[r²SCAN with independent particles and HSE06's gap, where absorption reaches 1 per μm] zircon-type yttrium vanadate, r2SCAN-optimized structure: calculated Eg (optical) = 4.85 eV [expt.: band gap = 3.8 eV (zircon, single crystal, optical absorption and reflectance)]
[r²SCAN+U with independent particles and G0W0's gap, where absorption reaches 1 per μm] alpha′-NaV2O5, DFT+U geometry obtained with the r2SCAN functional: calculated Eg (optical) = 1.83 eV [expt.: optical gap = 0.9 eV (single crystal, 300 K, ellipsometry)]
[r²SCAN with independent particles and HSE06's gap, where absorption reaches 1 per μm] B3 beryllium monosulfide, r2SCAN-optimized structure (remark: by direct transitions alone, 2.71 eV above the indirect gap): calculated Eg (optical) = 6.79 eV [expt.: band gap = 5.5 eV]
[G0W0 and the Bethe-Salpeter equation, for the lowest exciton, which may be dark or indirect] CaTaO2N in Pmc21, on the r2SCAN structure (remark: estimated for the indirect exciton, with the direct one at 2.74 eV): calculated Eg (optical) = 2.68 eV [expt.: CaTaO2N (alloy, Pnma): band gap = 2.6 eV]